Pb2ScNbO6 (Amm2) by LDA => calculated minimum vertical band gap 2.487 eV [experiment: Pb2ScNbO6 (alloy, Pm-3m): band gap = 3.2 eV (optical absorption edge)]
CoZn2O3 (#36), ferromagnetic order by PBEsol => highest spin magnetic moment among all atomic sites 2.393 μB
Al3P2As (Imm2) by PBE+D3 => hole conductivity effective mass (directional harmonic mean) 0.313 m0
Au2Ni3Sn2 (#12) by PBE => calculated E_gap 0.00 eV
HfZr (P-6m2), -3% biaxial strain in the (0001) plane by r2SCAN (remark: doubtful) => E_strained − E_unstrained 25.93 meV/atom
NaTiNBr (#160), (0001)-plane biaxial strain: +1.5% by AM05 => mean Fermi speed 1.426 10⁵ m/s, highest spin magnetic moment among all atomic sites 0.871 μB, E_strained − E_unstrained 4.606 meV/atom, avg. in-plane stress (+ = tension) 3.072 GPa
SnSi4C5 (I-4m2) by GFN1-xTB (tight binding) (remark: without LO-TO splitting) => highest phonon wavenumber at q = 0 (without LO–TO splitting) 791 cm⁻¹
Cd4S3Se (#8), (001)-plane biaxial strain: -4.5%, cell clamped out of plane by PBE+D3(BJ) => calculated E_gap 1.00 eV
NiAs-type SnCu, -4.5% [0001] uniaxial strain, lateral dimensions fixed by PET-OMat-S (machine-learned potential) (remark: without LO-TO splitting) => highest phonon wavenumber at q = 0 (without LO–TO splitting) 263 cm⁻¹
CoNiGeSi (#4), (010)-plane biaxial strain: -1.5% by PBE => lattice parameter along the a axis 4.507 angstrom, lattice constant b 4.629 angstrom, c-axis lattice parameter 4.516 angstrom, crystal density 7.697 g/cm^3, mean nearest-neighbour (NN) spacing 2.359 angstrom, minimum first-shell coordination distance d_min of Si 2.339 angstrom
BaLi2Se2 (#139) by PET-OMat-S (machine-learned potential) => elastic constant C44 16.26 GPa, Poisson's ratio from the Hill-averaged bulk and shear moduli 0.264, polycrystalline P-wave velocity 3.855 km/s, polycrystalline shear wave velocity 2.183 km/s, Debye temperature from elastic wave velocities 252.5 K
BaSnO2Se (#123) by MACE-MPA-0 (machine-learned potential) => frequency of the lowest Γ-point optical mode (negative values denote imaginary frequencies) -110.6 cm⁻¹